Simulation summary

- (101) strontium copper tellurate surface (I4/m, tetragonal): r2SCAN meta-GGA (remark: may be polar) surface energy 1.4 J/m2
- Al₂GeSe (P4̄m2, tetragonal), temperature: 300, mass of: Se, mass: 160.0: Boltzmann equation in r2SCAN, with Se's mass set to 160 mean lattice thermal conductivity at 300 K by the Boltzmann equation in r2SCAN, with one element's mass changed 20.66 W/(m K), lattice thermal conductivity in its best direction at 300 K by the Boltzmann equation in r2SCAN, with one element's mass changed 21.56 W/(m K), lattice thermal conductivity in its worst direction at 300 K by the Boltzmann equation in r2SCAN, with one element's mass changed 18.87 W/(m K), ratio of the best direction's lattice thermal conductivity to the worst's at 300 K by the Boltzmann equation in r2SCAN, with one element's mass changed 1.14, mean lattice thermal conductivity with one isotope of each element at 300 K by the Boltzmann equation in r2SCAN, with one element's mass changed 22.09 W/(m K), mean width of the phonons, as a share of their frequency, at 300 K by the Boltzmann equation in r2SCAN, with one element's mass changed 0.84 %
- CuZn₂InSe₄ (copper zinc indium selenide) (I4̄2m, tetragonal): AMSET without the carriers' screening of phonons (r2SCAN's bands fitted to HSE06's, with spin-orbit coupling) share of polar phonons in the pure crystal's scattering of holes at 600 K 97 %, ratio of the best axis's peak power factor with holes at 600 K by AMSET to the worst axis's at that doping 1.0, peak power factor with holes at 600 K by AMSET along the best axis 18.4 μW/(cm K²), conductivity with 10¹⁹ holes per cm³ at 600 K by AMSET 27 S/cm, mobility with 10¹⁹ holes per cm³ at 600 K by AMSET 17 cm²/(V s)
- sodium triniobate (Pmmn, orthorhombic): HSE06 hybrid DFT calculated band gap 4.1 eV
- BaZn₂O₃ (barium zinc oxide) (Immm, orthorhombic), (011) slab: GGA-PBEsol (remark: may be polar) surface energy 1.9 J/m2
- Y2FeCo2 (Immm): r2SCAN+DMFT at 600 K with a fixed double counting resistivity's change with a tenth of the assumed scattering rate 24 %, paramagnet's power factor at 600 K by DMFT 0.2 μW/(cm K²), electrons' thermal conductivity at 600 K by DMFT 12.96 W/(m K)
- InSbSe (P3̄m1, trigonal): Meep, on r2SCAN+rVV10 with the gap of HSE06 wire-grid extinction ratio at 193 nm 15.3 dB, wire-grid transmittance at 193 nm 29 %
- ScHf5N6 (C2/m): phonons alone in r2SCAN, at 300 K mean free path of electrons at 300 K in r2SCAN 5.6 nm
- Na₂MnSnS₄ (sodium manganese tin sulfide) (P2/m, monoclinic): r2SCAN+rVV10 formation energy -1.1 eV/atom
- Y2Fe2Si2C (C2/m): r2SCAN meta-GGA formation energy -0.6 eV/atom
- Sc₄Hf₃O₁₂ (scandium hafnium oxide) (P1̄, triclinic), (112) slab: r2SCAN meta-GGA surface energy 1.0 J/m2
- SrTa₄O₁₁ (strontium tantalum oxide) (P6₃22, hexagonal): r2SCAN meta-GGA volume 13 Å³/atom; vs lab value: volume = 13.05 Å³/atom (295 K, diffraction)
- calcium metavanadate (C2/m, monoclinic): r2SCANh calculated least direct gap 4.22 eV, density 3.11 g/cm³, energy above competing phases -15 meV/atom
- PdV₂O₆ (palladium vanadium oxide) (P1̄, triclinic): r2SCAN+U density 4.91 g/cm³, energy above competing phases 19 meV/atom
- KAlH₂ (potassium aluminum hydride) (Cmcm, orthorhombic): perturbation theory (r2SCAN) electronic permittivity, as AMSET was given it 5.0
- (0001) Hf₄C₃Sb surface (P6₃/mmc, hexagonal): r2SCAN meta-GGA surface energy 1.4 J/m2
- NaTi₂(AsO₄)₃ (R3̄c, rhombohedral): MPB, on r2SCAN with the gap of HSE06 shortest wavelength at which a waveguide's dispersion is anomalous 769 nm
- (110) LiGe₂N₃ surface (Cmc2₁, orthorhombic): r2SCAN meta-GGA ionization energy 5.9 eV
- BaZnCl₄ (barium zinc chloride) (Pnna, orthorhombic): r2SCANh (remark: without LO-TO splitting) highest zone-center phonon frequency 304 cm-1
- Rb₃Se₂S (P6̄2m, hexagonal): r2SCAN meta-GGA shear modulus 8 GPa, Young's modulus 20 GPa
- Hf₂GaC (hafnium gallium carbide) (P6₃/mmc, hexagonal): r2SCAN meta-GGA width of the hyperbolic range of photon energy 0.00 eV, chroma C* 6, lightness L* 74.8, redness a* 3, yellowness b* 5, least plasma energy over polarisations 2.11 eV
- Ag₂In₂TeS₃ (C2, monoclinic): r2SCAN+rVV10 volume 26 Å³/atom
- BaInGeH (P3m1): derived from AMSET without the carriers' screening of phonons (r2SCAN's bands fitted to HSE06's, with spin-orbit coupling), and from the phonons' Boltzmann equation (r2SCAN) peak figure of merit with holes at 600 K for the lattice scaled from 300 K 0.245
- KCaBiCl₆ (potassium calcium bismuth chloride) (P3̄1c, trigonal): HSE06 hybrid DFT volume 34 Å³/atom